Computed values

In the lab, Sr2GeSe4 (Ama2) shows a volume of 28.70 Å³/atom (diffraction). We ran r²SCAN+rVV10 on Sr2GeSe4 (space group Ama2, orthorhombic) and found that its cell volume per atom is 28.7 Å^3/atom.

Experiment gives LiCuO (I4/mmm) a volume of 11.50 Å³/atom (diffraction). When the lithium copper oxide LiCuO (space group Cmme, orthorhombic) is calculated with r²SCAN, the cell volume per atom is 10.1 Å^3/atom.

We ran r²SCAN on the strontium magnesium nickel hydride SrMgNiH4 (space group P213, cubic) and found that its modulus of elasticity in shear is 33 GPa and its Young modulus is 81 GPa.

When CsCdBr3 (P63/mmc) is measured, the density is 4.77 g/cm³ (hexagonal). We ran r²SCAN on caesium cadmium bromide (space group P63/mmc, hexagonal) and found that its calculated density is 4.56 g cm⁻³, its decomposition energy (negative if stable) is -24 meV/atom and its cohesion energy is 2.65 eV per atom.

We ran r²SCAN+D4 on Pt2C2O2Cl3 (space group Cm) and found that its computed electronic band gap is 1.63 eV.

When NbNi3 (Pmmn) is measured, the formation enthalpy is -130 kJ/mol, or -0.33 eV per atom (give or take 0.049, by calorimetry). We ran the RPA on formation and cohesion (on PBEsol's orbitals) on NbNi3 (space group Pmmn) and found that its RPA formation energy is -0.27 eV per atom.

We ran r²SCAN on Fe3Co4Cu (space group Im-3m) and found that its E_form is -0.08 eV per atom.

In the lab, LiCrS2 (P-3m1) shows a density of 3.26 g/cm³ (ordered NiAs type, X-ray density, X-ray diffraction). When LiCrS2 (space group P-3m1) is calculated with PBEsol, the calculated density is 3.44 g cm⁻³.

We ran r²SCAN on the lithium iridium fluoride LiIrF6 (space group R-3, rhombohedral) and found that its site magnetic moment (max.) is 0.90 μ_B and its saturation magnetization is 0.00 T.

We ran r²SCAN+U on the cesium cobalt fluoride Cs3CoF6 (space group I4/m, tetragonal) and found that its cell volume per atom is 20.8 Å^3/atom.

When intermetallic TaBe2 (space group P63/mmc, hexagonal) is calculated with r²SCAN, the bulk modulus B_0 is 171 GPa.

When AgAuP2O6 (space group Cm, monoclinic) is calculated with PBE, the computed electronic band gap is 2.55 eV.

When double perovskite Cs2AgCrBr6 is calculated with r²SCAN+U, the cell volume per atom is 31.4 Å^3/atom.

We ran HSE06 on NiSe6Cl2 (space group P-1, triclinic) and found that its computed electronic band gap is 1.95 eV.

When Fe4(OH)3Cl5 (space group P1, triclinic) is calculated with r²SCAN, the cell volume per atom is 15.4 Å^3/atom.

When Hf2IrI2 (space group R-3m) is calculated with r²SCAN+rVV10, the cell volume per atom is 26.9 Å^3/atom.

We ran r²SCAN on CdSbO2F (space group P4/nmm, tetragonal) and found that its calculated density is 6.40 g cm⁻³, its decomposition energy (negative if stable) is 26 meV/atom and its cohesion energy is 3.73 eV per atom.

When Pb6Mg2Ge11O30 (space group P3) is calculated with r²SCAN+rVV10, the calculated density is 6.80 g cm⁻³, the decomposition energy (negative if stable) is 25 meV/atom and the cohesion energy is 4.96 eV per atom.

When perovskite CaOsO3 is calculated with r²SCAN (remark: the magnetic order is undecided), the net spin moment is 0.00 μ_B/atom.

We ran r²SCAN+U on cesium hexachlorocerate(IV) (space group Fm-3m, cubic) and found that its net spin moment is 0.00 μ_B/atom.

We ran r²SCAN on NpON (space group P4/nmm, tetragonal) and found that its site magnetic moment (max.) is 2.04 μ_B and its abs((N_↑ − N_↓)/(N_↑ + N_↓)) at E_F is 100 %.

When the manganese oxide Mn3O5 (space group P-1, triclinic) is calculated with r²SCAN+U, the saturation magnetization is 0.00 T and the energy by which FM order is favored over the best competing order is -4 meV per magnetic atom.

We ran r²SCAN on the yttrium magnesium nitride YMg3N3 (space group R-3m, rhombohedral) and found that its computed direct band gap is 2.04 eV.

We ran the learned potential PET-MAD, at its own relaxed structure and not DFT's on the thorium protactinium nitride ThPaN3 (space group C2/m, monoclinic) and found that its equilibrium volume predicted by a machine-learned interatomic potential is 15.01 Å^3/atom, its E_f (MLIP energies, MLIP-relaxed geometries) is -1.900 eV per atom and its MLIP energy above competing phases (MLIP-relaxed structures) is 140 meV/atom.

When tetragonal RbCrF3 perovskite is calculated with r²SCAN, the calculated density is 4.23 g cm⁻³ and the cohesion energy is 4.26 eV per atom.

We ran r²SCAN on ScTh2PS4 (space group Pmc21, orthorhombic) and found that its net spin moment is 0.00 μ_B/atom.

We ran r²SCAN+rVV10 on CsHgOBr (space group Cmcm, orthorhombic) and found that its E_form is -1.21 eV per atom.

When the lithium scandium chloride Li3ScCl6 (space group C2/m, monoclinic) is calculated with r²SCAN, the calculated density is 2.24 g cm⁻³, the decomposition energy (negative if stable) is 13 meV/atom and the cohesion energy is 3.86 eV per atom.

When the cerium vanadium nitride Ce3V2N6 (space group I4/mmm, tetragonal) is calculated with r²SCAN, the bulk modulus B_0 is 174 GPa.

We ran r²SCAN+rVV10 on the lithium vanadium fluoride LiVF3 (space group R32, rhombohedral) and found that its calculated density is 3.65 g cm⁻³, its decomposition energy (negative if stable) is 32 meV/atom and its cohesion energy is 4.92 eV per atom.

We ran PBEsol on Ta2Ni3Si Laves phase and found that its E_form is -0.53 eV per atom.

When the rubidium aluminum titanium oxide RbAlTiO4 (space group P63, hexagonal) is calculated with r²SCAN, the E_form is -3.06 eV per atom.